Computed values

La3Re2O10 (C2/m), -2.25% biaxial strain in the (001) plane by GGA-PBE => magnetic moment 0.0 μB/atom
inverse spinel Mg2SnO4 (Imma) by GGA-PBE => volume 12 Å³/atom
Ba$_{2}$ScNbO$_{6}$ (No. 123) by MACE-MPA-0 (machine-learned potential) => volume 15 Å³/atom
TlNaI$_{2}$ (No. 123) by GGA-PBE => formation energy -1.0 eV/atom
CoAuAl$_{6}$ (No. 187) by RPBE => volume 16 Å³/atom
ZrTaNbN$_{3}$ (No. 15) by PET-MAD-S 1.6 (machine-learned potential) => formation energy -1.4 eV/atom
IrNiCu (No. 156) by GGA-PBE => formation energy 0.1 eV/atom
K$_{3}$Mo$_{2}$O$_{7}$I (No. 194) by GGA-PBEsol => volume 19 Å³/atom
NbW$_{2}$MoS$_{5}$Te$_{3}$ (No. 6) by rev-vdW-DF2 => volume 21 Å³/atom
ordered GeS$_{0.125}$Se$_{0.875}$ (No. 6), biaxially strained by +1.2% in the (001) plane by HSE06@PBE => calculated smallest direct gap 1.581 eV
2H-WSe$_{2}$ by r2SCAN+rVV10 => mean distance to the nearest neighbour 2.534 Å, lattice constant a 3.305 Å, lattice constant c 13.17 Å, mean distance from the Se site to its 3 nearest neighbours 2.534 Å [observed: a = 3.29, c = 12.97 Å (diffraction)]
SnSi$_{2}$CGe$_{2}$ (No. 119), under biaxial strain of +1.6% in the (001) plane, other dimensions fixed by r²SCAN (remark: doubtful) => density of states within about 0.2 eV of the Fermi level 0.195 states/eV per atom, energy relative to the unstrained cell 5.925 meV/atom
SnGePb4 (P3m1) by MS2 => density of states within about 0.2 eV of the Fermi level 0.223 states/eV per atom
BiSbSeTe2 (R3m) by PBEsol+D3(BJ) => lowest optical phonon at the zone centre (negative if imaginary) 49.81 cm⁻¹
rock-salt HfN (Fm-3m), at 4 GPa by GGA-PBEsol => density of states within about 0.2 eV of the Fermi level 0.295 states/eV per atom, mean Fermi velocity 11.15 10⁵ m/s
TaNbCN (R3m) by GGA-PBE => formation energy -0.8 eV/atom
CoHf$_{2}$ (No. 225) by GGA-PBEsol => elastic constant C44 5.99 GPa, Poisson's ratio (Hill average) 0.419
omega-Ti by r²SCAN (remark: doubtful: the average over energy may be far from the value at the Fermi level itself, and can even change the other way) => density of states within about 0.2 eV of the Fermi level 0.798 states/eV per atom
hexagonal LiO (No. 194), biaxially strained by -0.75% in the (0001) plane by GW (G0W0@PBE) => calculated band gap 5.3 eV [observed: unstrained LiO (P63/mmc): optical gap = 3.0 eV (powder, 295 K, UV/Vis diffuse reflectance)]
Mo$_{2}$SSe$_{2}$Te (No. 8), [001] axis strained uniaxially by +2.4% by PBE+D3(BJ) => calculated band gap 0.4 eV
LiAuCl$_{2}$ (No. 166) by SevenNet-0 (machine-learned potential) (remark: without LO-TO splitting) => highest zone-center phonon 264 cm-1
ordered Hf$_{0.4}$Zr$_{0.6}$O$_{2}$ (No. 139), biaxially strained by +1.5% in the (001) plane by GGA-PBE => lattice constant a 3.660 Å, lattice constant c 25.37 Å, density 7.726 g/cm³, mean distance to the nearest neighbour 2.223 Å, shortest distance from O to its first shell of neighbours 2.220 Å, longest distance from O to its first shell of neighbours 2.232 Å
Pb$_{3}$ZrSn$_{2}$O$_{9}$ (No. 8) by GGA-PBE => electron effective mass 0.51 m_e
CdMn$_{2}$Te$_{3}$ (No. 156) by GGA-PBE => density of states within about 0.4 eV of the Fermi level 0.295 states/eV per atom, largest spin moment on one atom 4.087 μB